[HSE06 hybrid DFT] ZnZrN2 (space group P2/m, No. 10): calculated band gap = 2.26 eV
[HSE06 hybrid DFT] HfVO4 (space group C2/m, No. 12): calculated band gap = 2.65 eV
[r2SCAN+U] KPb2V3O12 (space group R-3c, No. 167): calculated band gap = 2.34 eV
[G0W0 with spin-orbit coupling] CdHfO3 (space group R-3): calculated band gap = 4.94 eV
[r2SCAN+rVV10] Na2AgMoCl6 (space group P-31c, No. 163): calculated band gap = 2.50 eV
[HSE06 hybrid DFT] Na3HI2 (space group C2/c, No. 15): calculated band gap = 5.08 eV
[HSE06 hybrid DFT] KBaScPoO6 (space group R-3m, No. 166): calculated band gap = 3.14 eV
[HSE06 hybrid DFT] 2H-NbSe2: calculated band gap = 0.00 eV [lab value: band gap = 0 eV (a metal, no gap)]